Simulation summary

Zn₈La₄C₄As₃P [#107] by PBE => volume 19.1 Å³ per atom
LiBi₇SbInTe₁₄ [#6] by PBE+D3(BJ) => volume 32.0 Å³ per atom
Al₃In₂Ga₃N₈ [#81] by PBE => volume 12.3 Å³ per atom
RuIr [#12] by PBEsol => volume 13.7 Å³ per atom
SrZnNF [#129] by AM05 => volume 14.1 Å³ per atom
eta-AuSn₄ [#68] by vdW-DF => volume 28.8 Å³ per atom [experiment: AuSn4 (Aea2): volume = 24.84 Å³/atom (diffraction)]
AlGa₃SbAs₃ [#160] by PBE => volume 25.3 Å³ per atom
Ta2Nb3N5 [C2] by PBE => volume 10.9 Å³ per atom
Hg₄ZnTe₅ [#119] by Stillinger-Weber (force field) => volume 32.5 Å³ per atom
Hg₄S₂SeTe [#8] by MACE-MPA-0 (machine-learned potential) => volume 30.6 Å³ per atom
Mg₆Zn₂Te₇Se [#44] by PBEsol => volume 25.1 Å³ per atom
Y₂HfSiO₇ [#8] by LDA => volume 14.0 Å³ per atom
ZrVSi₄ [#22] by AM05 => volume 14.3 Å³ per atom
AgPtNi₂Cd₃Sn₃ [#6] by PBE => volume 20.0 Å³ per atom
K2Zn6O7 [P42/mnm] by PBEsol+D3 => volume 12.8 Å³ per atom [experiment: K2Zn6O7 (P42nm): volume = 13.20 Å³/atom (diffraction)]
Ge2BiSbTeSe4 [Cm] by PBEsol => volume 26.6 Å³ per atom
Al2MnCu [P4/mmm] by PBE => volume 13.2 Å³ per atom
InGa2AlSb4 [Pm] by PET-MAD-S 1.6 (machine-learned potential) => volume 30.6 Å³ per atom
Mg₂Zn₃CdO₆ [#8] by SevenNet-0 (machine-learned potential) => volume 13.1 Å³ per atom
GaAlNAs [#156] by PBE => volume 17.1 Å³ per atom
GaBAl₆P₈ [#1] by PET-OMat-S (machine-learned potential) => volume 19.6 Å³ per atom
In₂Ga₆As₅N₃ [#6] by PET-MAD-S 1.6 (machine-learned potential) => volume 18.9 Å³ per atom
Cu₃Cd₃P₄ [#215] by PBEsol => volume 18.3 Å³ per atom
InGaP₂ [#38] by GFN1-xTB (tight binding) => volume 24.0 Å³ per atom